Calculated properties

RhTe2 [C2/m]; r2SCAN; net spin moment 0.00 Bohr magnetons per atom
Sr2ScAsO6 [I4/m]; PBEsol; clamped-ion dielectric permittivity ε(∞) 4.42; frequency of the lowest Γ-point optical mode 17 cm^-1; highest Γ-point phonon frequency including LO–TO splitting 791 cm^-1; average frequency of the IR-active modes 190 cm^-1
Cs2SiSbP [P-1]; r²SCAN+rVV10; V/N 36.2 Å3/atom
BaCl2 [P-62m]; HSE06; theoretical direct band gap 5.86 eV
Sr2TaSbO6 [P21/c]; r2SCAN; r2SCAN high-frequency relative permittivity 5.58
AgIn2SbBr6 [Fm-3m]; HSE06; theoretical energy band gap 1.42 eV
SnNb2O6 [R3]; r2SCAN; V/N 13.9 Å3/atom; vs experimental value: SnNb2O6 (C2/c): volume = 12.87 Å³/atom (diffraction)
CaSbI2 [P-3m1]; an independent-particle absorption spectrum (r²SCAN, shifted to HSE06's gap); photon energy at which the absorption coefficient reaches 1 μm⁻¹ 1.92 eV; ε_∞ (IPA) 5.94; theoretical energy of the absorption threshold above the fundamental gap 0.68 eV
ZnC2N3 [P-1]; r²SCAN+rVV10; static dielectric constant 8.1
ThGa [Cmcm]; r2SCAN; ΔH_f -0.60 eV per atom
Li2(BF4)(BH4) [I-42d]; r2SCAN; V/N 11.2 Å3/atom
SnWO4 [C2/c]; HSE06; theoretical energy band gap 3.12 eV; vs experimental value: SnWO4 (β, P213): optical gap = 2.91 eV (powder, microcubes)
Th3Si4 [Immm]; r2SCAN; r2SCAN resistivity of a square wire of width 8 nm at room temperature 32.0 uOhm cm
LaSeBr [P21/c]; r²SCAN+rVV10; theoretical energy band gap 2.71 eV
Lu3Y2Ge3 [Cmcm]; r2SCAN; net spin moment 0.00 Bohr magnetons per atom
CsInH4 [I41/amd]; r²SCAN+rVV10; V/N 19.9 Å3/atom